DFT results

cubic InNbO₄ in F4̄3m, No. 216 | WC | volume: 29.4 Å³/atom [experiment: InNbO4 (P2/c): volume = 11.96 Å³/atom (diffraction)]
La2YLuO6 in P21/c | MACE-MPA-0+D3(BJ) (machine-learned potential) | bulk modulus: 146 GPa